First-principles data

DFT (PBE) run on NbHf2N3 in Immm finished: mass density = 11.95 g cm⁻³, ⟨d_NN⟩ = 2.231 Å, unit cell dimension a = 3.181 Å, unit cell dimension b = 4.480 Å, lattice constant c = 9.595 Å, average of the 6 shortest interatomic distances from the Hf site = 2.236 Å
DFT (PBE) run on Li3SiC2 in Imm2 finished: electron effective mass = 0.86 m0
DFT (PBEsol) run on CsCl-type thallous bromide in Pm-3m finished: theoretical bandgap = 1.59 eV; vs measured: band gap = 2.68 eV
HSE06 hybrid DFT run on TiZr2Ba3O9 in P4/mmm finished: theoretical smallest direct gap = 3.386 eV
HSE06@PBE run on ZnCdS2 in P3m1, (11-20) plane strained biaxially by +3% finished: theoretical bandgap = 2.05 eV
DFT-LDA run on Sn2Pb2Au in Ccc2 finished: N(E) within ~0.2 eV of E_F = 0.518 states/eV per atom
r2SCAN meta-GGA run on SnGe in P6_3mc (remark: doubtful: it includes the strain energy of another functional's geometry) finished: energy relative to the I-4m2 phase = -224.8 meV atom⁻¹
AM05 run on Al5RuW2 in P4/mmm finished: average volume per atom = 14.6 Å^3/atom
rVV10 run on Al2B2N3P in P-6m2 finished: formation energy per atom = 0.93 eV atom⁻¹
r2SCAN meta-GGA run on NbMoPt2 in Pm, +2% biaxial strain in the (001) plane, other dimensions held finished: N(E) within ~0.2 eV of E_F = 0.861 states/eV per atom, avg. in-plane stress (+ = tension) = 10.59 GPa
PET-OMat-S (machine-learned potential) run on SnTiWTe6 in Cm (remark: without LO-TO splitting) finished: highest Γ-point phonon frequency = 257 1/cm
PBE+D3(BJ) run on CaHgCl4, sheet finished: theoretical bandgap = 2.75 eV
PBE+D3(BJ) run on Bi2Sb2Se3Te3 in Pm (remark: doubtful: the gap is so narrow that the bands may be crossed or inverted) finished: theoretical bandgap = 0.05 eV
r2SCAN meta-GGA run on MoVNbO8 in Cm, uniaxial strain ε = +1% along [001] finished: average volume per atom = 13.5 Å^3/atom
DFT (PBEsol) run on TlNaTe2 in I-4m2 finished: average volume per atom = 30.5 Å^3/atom
DFT (PBE) run on Fe4MnV in P-6m2 (remark: doubtful) finished: magnetic moment = 1.14 μB per atom
DFT (PBE) run on AlY2N3 in P-3m1, at 8 GPa finished: electron effective mass = 0.26 m0
HSE06@PBE run on Ge4S2SeTe in Cm, uniaxial strain ε = +3% along [001] finished: theoretical smallest direct gap = 0.523 eV
TPSS run on TaNbC2 in P4/mmm finished: average volume per atom = 11.2 Å^3/atom
HSE06@PBE run on ZrMo2O8 in P-3m1, +1.5% biaxial strain in the (0001) plane, other dimensions held finished: theoretical bandgap = 4.90 eV
r2SCAN meta-GGA run on Sb (elemental antimony) in P4/mmm finished: average volume per atom = 29.4 Å^3/atom; vs measured: Sb (R-3m): volume = 30.14 Å³/atom (diffraction)
revPBE+D3 run on As2Te3 (arsenic(III) telluride), two-dimensional crystal finished: electron affinity (EA) = 4.16 eV
DFT-LDA run on SnMoTe4 in P2/m finished: theoretical bandgap = 0.00 eV
DFT (PBEsol) run on Bi3Sb3SeS2Te6, two-dimensional crystal, biaxially strained in plane by +0.8% finished: theoretical smallest direct gap = 0.903 eV
AM05 run on Ag3Co3Sn2 in P4mm finished: magnetic moment = 0.46 μB per atom
SevenNet-l3i5 (machine-learned potential) run on LiBSiSe4 in I-4 finished: bulk modulus B = 30 GPa
HSE06 hybrid DFT run on Pb2TeSe in Pmc2_1 finished: theoretical bandgap = 0.80 eV; vs measured: PbSe0.5Te0.5 (alloy, Fm-3m): band gap = 0.3 eV (300 K, optical gap)
vdW-DF-C09 run on CuO (copper(II) oxide) in P6_3mc finished: lowest zone-center optical phonon frequency (negative if imaginary) = 66.30 1/cm
DFT (PBEsol) run on LaYO3 in P3m1, +1% uniaxial strain along [11-20] finished: lowest zone-center optical phonon frequency (negative if imaginary) = 119.4 1/cm, average high-frequency dielectric constant = 4.709, orientationally averaged refractive index in the long-wavelength limit = 2.170
r2SCAN meta-GGA run on hcp Sn in P63/mmc finished: N(E) within ~0.2 eV of E_F = 0.495 states/eV per atom, energy relative to the β-Sn phase = 120.8 meV atom⁻¹
DFT (PBEsol) run on W2CoMnO8 in P2 finished: average volume per atom = 10.8 Å^3/atom
r2SCAN meta-GGA run on Al3B5N8 in Pmm2, at 2 GPa (remark: doubtful) finished: orientationally averaged effective hole mass (harmonic average) = 1.252 m0